DFT results

NiAs-type nickel(II) telluride, -1% biaxial strain in the (0001) plane by SevenNet-l3i5 (machine-learned potential) (remark: without LO-TO splitting) => ω_max(Γ) 218 cm-1
MnCl3 (manganese(III) chloride) (P3212) by DFT-LDA (remark: not the ground state) => net magnetization 1.00 μB/atom
BN (boron nitride) (Fmm2), -2.4% biaxial strain in the (010) plane by GW (G0W0 from PBE) => calculated direct band gap 6.470 eV [experiment: BN (hexagonal (h-BN), P63/mmc): smallest direct gap 6.45 eV (film, doped, 300 K, photocurrent excitation spectroscopy)]
Al4PSbAs2 (I-4), +2.4% biaxial strain in the (001) plane by DFT (PBEsol) => lowest q = 0 optical phonon frequency ν_opt (minus sign if imaginary) 90.57 cm-1
Na2PdC2 (P-3m1), +2.4% biaxial strain in the (0001) plane by DFT-LDA => electron effective mass m* 0.20 m₀
2H-SnS2 (P-3m1), +1.6% biaxial strain in the (0001) plane, other dimensions held by B3LYP => calculated band gap 2.34 eV [experiment: unstrained SnS2 (hexagonal, P-3m1): band gap 2.3 eV]
ordered Al0.5Ga1.5O3 (R3), -2% biaxial strain in the (0001) plane by PET-OMAD-S (machine-learned potential) => V/N 9.2 Å³ per atom
LaYCu2Sb4 (P4mm) by SevenNet-l3i5 (machine-learned potential) => lowest q = 0 optical phonon frequency ν_opt (minus sign if imaginary) 36.70 cm-1
WSeTe, 2D sheet, +1% biaxial strain in its plane by r2SCAN+rVV10 (remark: doubtful) => IP 5.53 eV
CeYCo4Si4 (C2/m) by DFT (PBE) (remark: doubtful) => average DOS within approximately ±0.2 eV of the Fermi level 0.778 states/eV per atom
In2Ga2Se3Te (Fmm2), +1.8% shear strain between [010] and [001] by DFT (PBEsol) => strain energy 0.357 meV atom⁻¹, shear stress σs 0.264 GPa
InCl3 (indium(III) chloride), 2D sheet by DFT (PBEsol) (remark: without LO-TO splitting) => ω_max(Γ) 295 cm-1